DFT results

A vanadium dopant on a Ti site in ordered Hf<sub>0.5</sub>Ti<sub>0.5</sub>Se<sub>2</sub> [P-3m1, #164] (on 1 of 4 sublattice sites) was studied in PBE+D3(BJ), where its density of states within about 0.4 eV of the Fermi level equals 0.318 states/eV per atom, its spin polarisation near the Fermi level equals 35.61 %, its net spin moment of the cell equals 1.277 μB and its largest spin moment on one atom equals 1.244 μB.
A (1 1 0)-oriented surface of zinc-blende BP [F-43m, #216] (t<sub>film</sub> = 6.4 Å) was studied in HSE06@PBE, where its electron affinity equals 4.78 eV.
Within DFT-PBE, a (0 0 1)-oriented surface of FeS [Pnma, #62] (t<sub>film</sub> = 8.4 Å) (remark: doubtful) is found to have a density of states within about 0.2 eV of the Fermi level of 1.025 states/eV per atom.
Pt<sub>2</sub>O<sub>2</sub>SeS [Pm, #6] was studied in rVV10, where its bulk modulus equals 82 GPa.
An isolated sheet of beta-GaS (thickness of 3 layers) was studied in optB88-vdW, where its ionization energy equals 5.91 eV. As measured, GaS (P63/mmc) has an ionisation energy of 6.5 eV (ultraviolet photoemission in ultrahigh vacuum).
Within DFT-PBEsol, a Ge dopant on an As site in Sn<sub>2</sub>NaAs<sub>2</sub> [R-3m, #166] (on 1 of 14 sublattice sites) (remark: doubtful: it includes the strain energy of another functional's geometry) is found to have a substitution energy of 0.92 eV.
Within DFT-PBE, the (100) surface of Pb5S3Se2 [Imm2] (8.6 Å film) is found to have a surface energy of 0.24 J/m².
A neutral Ir antisite on the Mo site in IrMo [P-6m2, #187] (36 atoms/cell) was studied in DFT-PBEsol, where its mean outward shift of the defect site's first shell of neighbours equals -0.007 Å and its largest shift of a host atom equals 0.024 Å.
Sn<sub>2</sub>Ni<sub>3</sub>Sb<sub>2</sub> [C2/m, #12] was studied in DFT (LDA), where its formation energy equals -0.14 eV per atom.
Within DFT (LDA), an isolated sheet of ordered CrCl<sub>1.5</sub>Br<sub>1.5</sub> [R3, #146] (layer number N = 1) (remark: doubtful: it includes the strain energy of another functional's geometry) is found to have a formation energy of -1.15 eV per atom.
A (10-10)-oriented surface of ordered CuIn<sub>0.5</sub>Al<sub>0.5</sub>O<sub>2</sub> [P-3m1, #164] (t<sub>film</sub> = 8.0 Å) was studied in PBE+D3(BJ), where its electron affinity equals 4.34 eV.
Within PET-OMAD-S (machine-learned potential), the (001) surface of MnP-type WP [Pnma] (12.5 Å film) is found to have a surface energy of 2.36 J/m².